LiCu3TiTe4 in P-43m (share: 35) was studied in HSE06 with 35% exact exchange, where its band gap by HSE06 with 35% exact exchange equals 2.05 eV. Experiment gives LiCu3TiTe4 (P-43m) a band gap of 1.34 eV (powder, diffuse reflectance).

Within r²SCAN, Sc₆CN₂ in C2/m is found to have a volume of 16.5 Å³ per atom.

Within r²SCAN, the (101) surface of Ti4TaV in C2/m is found to have a work function of 3.42 eV.

Ag₂Al₂TeSe₃ in C2 was studied in G0W0 from r2SCAN (with r2SCAN's spin-orbit coupling added), where its calculated least direct gap by G0W0 with spin-orbit coupling equals 2.42 eV and its calculated excess of the least direct gap over the band gap by G0W0 with spin-orbit coupling equals 0.00 eV.